According to HISS, cadmium replacing gold (Cd_Au) in Ta4AuSiC2 in P-6m2, #187 (substituted fraction x = 1/4) has a density of states within about 0.4 eV of the Fermi energy of 0.301 states/eV per atom.
At the r²SCAN+D3(BJ) level, As in P2_1/c, #14 shows a compression modulus of 32 GPa. In the lab, As (R-3m) shows a bulk modulus of 41.2 GPa (single crystal, single-crystal X-ray diffraction in helium at room temperature).
According to PET-OMat-S (machine-learned potential), zinc replacing aluminum (Zn_Al) (15-fold site) in Fe3Al2Si3 in P-1, #2 (substituted fraction x = 1/8) has an energy of substitution of 0.7 eV.
According to DFT-r2SCAN, BaPt2InSn(010) in P2_1/m, #11 (4.7 Å slab) has a density of states within about 0.2 eV of the Fermi energy of 0.458 states/eV per atom.